Within PBEsol+D3, zinc-blende AlP (+1.6% strain along [110], no Poisson relaxation) is found to have a total energy per atom referenced to zero strain of 2.525 meV/atom and an axial stress under uniaxial loading (tensile positive) of 2.421 GPa. Within PBEsol, ordered Ta₀.₅Nb₀.₅O₂ (P2₁/c) (-1.5% [100] uniaxial strain) is found to have a theoretical energy gap of 0.00 eV. In the lab, unstrained TaC (Fm-3m) shows a volume of 11.04 Å³/atom (diffraction). rock-salt TaC (Fm-3m) (+3% uniaxial strain along [001]) was studied in r2SCAN, where its atomic volume equals 11.4 Å^3/atom. Within PBEsol, ordered AuIn₀.₅Ga₀.₅O₂ (C2/m) is found to have a N(E) within ~0.2 eV of E_F of 0.144 states/eV per atom. As measured, Cs2AgInBr6 (Fm-3m) at ambient pressure has an optical gap of 2.36 eV (powder, diffuse reflectance). double perovskite Cs2AgInBr6 (Fm-3m) (at 1.5 GPa) was studied in PBE, where its theoretical direct gap E_g,dir equals 0.183 eV. Within PET-OMAD-S (machine-learned potential), AsTe (F4̄3m) is found to have an atomic volume of 35.1 Å^3/atom. ordered InGa₀.₅Al₀.₅O₃ (P6̄m2) was studied in PBE+D3(BJ), where its atomic volume equals 11.6 Å^3/atom. Cd₆S₅Se (P4̄m2) was studied in PBEsol, where its bulk modulus B equals 60 GPa.